Calculated properties

We ran r²SCAN+rVV10 on rhombohedral SnHfO3 (space group R-3, #148) ((0001)-plane biaxial strain: +3%) and found that its cell volume per atom is 17 A^3/atom.
We ran PET-OMat-S (machine-learned potential) on Sc2PbSi (space group Pmn21) (remark: without LO-TO splitting) and found that its ω_max(Γ) is 303 cm-1.
When demicheleite-(Br) (BiSBr) (space group Pnma, #62) is calculated with PBEsol+D3, the calculated bandgap is 1.6 eV. When it is measured, the band gap is 1.95 eV (experimental value quoted from Springer Materials).
We ran GGA-PBEsol on monoclinic TiSi2O6 (space group C2, #5) and found that its cell volume per atom is 15 A^3/atom.
We ran DFT-LDA on monoclinic ordered W0.4Mo0.6 (space group C2/m, #12) ([001] axis strained uniaxially by +1%) and found that its DOS near E_F (about ±0.2 eV) is 0.582 states/eV per atom.
When LaLuTi2O6 (space group P4/mmm) (on the lattice of LaLuAl2O6) is calculated with GGA-PBE, the mean distance to the closest neighbouring atom is 2.022 Å and the Ti-site bond length averaged over the 6 nearest neighbours is 1.873 Å.
When HfO2 (space group Pbca) is calculated with revPBE, the low-frequency dielectric constant is 21. When HfO2 (phase not stated) is measured, the static permittivity is 21 (approximate value).
We ran MACE-MPA-0 (machine-learned potential) on cubic NiO (20 GPa) (remark: without LO-TO splitting) and found that its ω_max(Γ) is 370 cm-1. Experimentally, NiO (Fm-3m) has a highest zone-centre phonon of 399 cm⁻¹ (at room temperature, by infrared reflectivity, on a single crystal).
We ran PBE+D3(BJ) on rhombohedral Bi3SbS6 (space group R3m, #160) and found that its electron effective mass m* is 0.21 mₑ.
When orthorhombic ordered Sc0.75Al0.25N (space group Cmmm, #65) ((001)-plane biaxial strain: -0.8%) is calculated with GGA-PBEsol, the unit-cell parameter a is 6.125 Å, the b is 8.733 Å, the cell length c is 3.112 Å, the ρ_calc is 4.347 g cm⁻³, the mean distance to the closest neighbouring atom is 2.159 Å and the shortest bond length from Sc to its first coordination sphere is 2.183 Å.
When rocksalt CsCl (4 GPa) is calculated with GGA-PBE (remark: without LO-TO splitting), the ω_max(Γ) is 140 cm-1. In experiments on CsCl (Pm-3m), the highest zone-centre phonon is 101 cm⁻¹ (film, far-infrared transmission).
When BaMnGe (space group P4/nmm) (-0.8% biaxial strain in the (001) plane) is calculated with vdW-DF-cx, the DOS near E_F (about ±0.2 eV) is 0.500 states/eV per atom and the maximum site-projected spin moment is 3.582 μ_B. Experiment gives unstrained BaMnGe (P4/nmm) an ordered moment of 3.7 μB (powder, for Mn, neutron diffraction).
We ran GGA-PBEsol on tetragonal K2Na2OI2 (space group I4/mmm, #139) and found that its single-crystal elastic constant C33 is 43.80 GPa and its single-crystal elastic constant C44 is 3.67 GPa.
We ran GGA-PBEsol on MgGeN2 (space group P3m1) (+1.6% biaxial strain in the (0001) plane) and found that its lattice strain perpendicular to the (0001) planes is -0.785 %.
We ran HSE06@PBE on cubic Ge3N4 (space group I-43d, #220) and found that its calculated bandgap is 3.3 eV.
When rhombohedral Mn3FeSi4 (space group R3, #146) is calculated with GGA-PBE, the DOS near E_F (about ±0.2 eV) is 0.710 states/eV per atom, the spin polarisation in the vicinity of the Fermi level is -52.94 % and the maximum site-projected spin moment is 0.898 μ_B.
When monoclinic ordered Sr0.5Ca0.5Cd2Bi2 (space group P2/m, #10) is calculated with GGA-PBE (remark: doubtful: it includes the strain energy of another functional's geometry), the formation enthalpy is -0.3 eV/atom.
We ran MACE-MPA-0 (machine-learned potential) on orthorhombic ordered Ga0.25Al0.75P (space group Pmm2, #25) (remark: doubtful: it relaxed to a cell whose proportions differ from the given one's by over 8%) and found that its cell volume per atom is 20 A^3/atom.
When tetragonal Sr2PbZrO6 (space group P4/mmm, #123) (3 GPa) is calculated with GGA-PBEsol, the unit-cell parameter a is 4.158 Å, the cell length c is 8.267 Å, the ρ_calc is 6.619 g cm⁻³, the mean distance to the closest neighbouring atom is 2.232 Å, the shortest bond length from O to its first coordination sphere is 2.028 Å and the longest O bond length in the first coordination shell is 2.105 Å.
When Al4P3As (space group Amm2) is calculated with SevenNet-l3i5 (machine-learned potential) (remark: without LO-TO splitting), the ω_max(Γ) is 404 cm-1.
When Mn2AsBr (space group P3m1) is calculated with rVV10, the total magnetic moment per atom is 0.0 Bohr magnetons per atom.
We ran optB88-vdW on tetragonal ordered Sn0.5Si0.5O2 (space group I-4, #82) (cell parameters taken from GeSiO4) and found that its electron effective mass m* is 0.49 mₑ.
We ran GW (G0W0 from PBE) on w-BN (space group P63mc, #186) ([0001] axis strained uniaxially by +1%) and found that its calculated bandgap is 6.9 eV. In the lab, unstrained BN (phase not stated) shows a band gap of 6.0 eV (indirect).
When cubic perovskite SrZrO3 is calculated with GGA-PBEsol (remark: doubtful), the directionally averaged hole effective mass (harmonic mean) is 1.248 mₑ.